Simulation summary

We ran r²SCAN on the barium niobium oxide BaNb7O9 (No. 123) and found that its theoretical density is 7.04 g/cm³, its signed distance to the hull of all other phases (positive above) is -3 meV atom⁻¹, its E_coh is 6.79 eV/atom and its DOS(EF) is 0.21 per eV per atom.
When Fe(OH)2Cl (No. 113) is calculated with r²SCAN, the average volume per atom is 13.2 A^3/atom.
We ran r²SCAN on the rubidium copper bromide RbCu2Br3 (No. 63) and found that its net magnetic moment μ is 0.00 μB per atom.
We ran r2SCAN+U+rVV10 on K2Fe3F8 (R-3) and found that its ΔEf is -2.67 eV/atom.
When the francium yttrium bromide Fr2YBr5 (No. 123) is calculated with r2SCAN+rVV10, the average volume per atom is 42.9 A^3/atom.
We ran r²SCAN on NiAs-type magnesium telluride and found that its ΔEf is -1.00 eV/atom. In experiments on MgTe (P63mc), the formation enthalpy is -208 kJ/mol, or -1.08 eV/atom (powder, tabulated experimental enthalpy).
When NaLi(HSO4)2 (No. 1) is calculated with r2SCAN+rVV10, the theoretical density is 2.33 g/cm³, the signed distance to the hull of all other phases (positive above) is 20 meV atom⁻¹ and the E_coh is 4.24 eV/atom.
When the Cs-K-Au-Bi compound Cs2KAu3Bi2 (No. 166) is calculated with r2SCAN+rVV10, the incompressibility is 20 GPa.